Computed values

| Formula | Space group | Functional | Remark | Result | experimental value |
|---|---|---|---|---|---|
| tantalum vanadium carbide (TaVC₂) | I4₁/amd | DFT-r2SCAN | - | max. atomic moment 0.82 μB; saturation magnetisation μ_0M_s 0.00 T; magnitude of the spin polarisation P at the Fermi energy 0.00 %; E(lowest non-FM order) − E(FM) -54 meV per magnetic atom | - |
| LiCoAl₂ intermetallic | P4/mmm | DFT-r2SCAN | - | max. atomic moment 0.77 μB; saturation magnetisation μ_0M_s 0.00 T; magnitude of the spin polarisation P at the Fermi energy 0.00 %; E(lowest non-FM order) − E(FM) -5.6 meV per magnetic atom | - |
| Sr2CoUO6 | P21/c | r2SCAN+U | - | max. atomic moment 2.61 μB; saturation magnetisation μ_0M_s 0.00 T; E(lowest non-FM order) − E(FM) -1 meV per magnetic atom | - |
| YPu2 | P6/mmm | DFT-r2SCAN | - | max. atomic moment 5.46 μB; saturation magnetisation μ_0M_s 0.00 T; magnitude of the spin polarisation P at the Fermi energy 0.00 %; E(lowest non-FM order) − E(FM) -95.8 meV per magnetic atom | - |
| yttrium aluminum tungsten oxide (Y₇AlW₈O₃₂) | P1 | r2SCAN+U | the magnetic order is undecided | max. atomic moment 0.44 μB; saturation magnetisation μ_0M_s 0.15 T; E(lowest non-FM order) − E(FM) 0.3 meV per magnetic atom | - |
| Ti3Pd5In | P4/mmm | DFT-r2SCAN | - | max. atomic moment 1.18 μB; saturation magnetisation μ_0M_s 0.00 T; magnitude of the spin polarisation P at the Fermi energy 0.00 %; E(lowest non-FM order) − E(FM) -116 meV per magnetic atom | - |
| lanthanum ruthenium palladium germanide (La₂RuPdGe₂) | P-4m2 | DFT-r2SCAN | - | max. atomic moment 0.06 μB; saturation magnetisation μ_0M_s 0.03 T; magnitude of the spin polarisation P at the Fermi energy 29 %; E(lowest non-FM order) − E(FM) 10.5 meV per magnetic atom | - |
| lithium nickel iridium oxide (LiNi₁₆IrO₁₈) | P-31m | r2SCAN+U | - | max. atomic moment 1.66 μB; saturation magnetisation μ_0M_s 0.00 T; E(lowest non-FM order) − E(FM) -86 meV per magnetic atom | - |
| NiCoCrNbO₆ | R-3 | r2SCAN+rVV10 | the magnetic order is undecided | max. atomic moment 2.51 μB; saturation magnetisation μ_0M_s 0.45 T; E(lowest non-FM order) − E(FM) -54 meV per magnetic atom | - |
| W₄CoNi₄Pt₃ intermetallic | Pmm2 | DFT-r2SCAN | - | max. atomic moment 1.25 μB; saturation magnetisation μ_0M_s 0.00 T; magnitude of the spin polarisation P at the Fermi energy 0.00 %; E(lowest non-FM order) − E(FM) -32 meV per magnetic atom | - |
| LiMnP3O9 | P212121 | DFT-r2SCAN | the magnetic order is undecided | max. atomic moment 4.24 μB; saturation magnetisation μ_0M_s 0.00 T; E(lowest non-FM order) − E(FM) 0.0 meV per magnetic atom | - |
| Heusler Co₂FeGe | Fm-3m | DFT-r2SCAN | - | max. atomic moment 3.12 μB; saturation magnetisation μ_0M_s 1.51 T; magnitude of the spin polarisation P at the Fermi energy 100 % | saturation moment per atom = 1.427 μB (polycrystal, 1.8 K, VSM) |
| titanium iridium oxide (Ti₁₅IrO₃₂) | C2 | r2SCAN+U | the magnetic order is undecided | max. atomic moment 0.44 μB; saturation magnetisation μ_0M_s 0.02 T; E(lowest non-FM order) − E(FM) 0.0 meV per magnetic atom | - |
| lanthanum ruthenium rhodium hydride (LaRuRhH₂) | C2/c | DFT-r2SCAN | the magnetic order is undecided | max. atomic moment 0.20 μB; saturation magnetisation μ_0M_s 0.05 T; magnitude of the spin polarisation P at the Fermi energy 9 %; E(lowest non-FM order) − E(FM) 2 meV per magnetic atom | - |
| Cu₂Co₂Te₅Se | Pmmn | DFT-r2SCAN | the magnetic order is undecided | max. atomic moment 0.59 μB; saturation magnetisation μ_0M_s 0.03 T; magnitude of the spin polarisation P at the Fermi energy 35 %; E(lowest non-FM order) − E(FM) 2 meV per magnetic atom | - |
| manganese aluminum arsenide (MnAlAs₂) | P3m1 | DFT-r2SCAN | - | max. atomic moment 3.99 μB; saturation magnetisation μ_0M_s 0.56 T; magnitude of the spin polarisation P at the Fermi energy 100 %; E(lowest non-FM order) − E(FM) 23 meV per magnetic atom | - |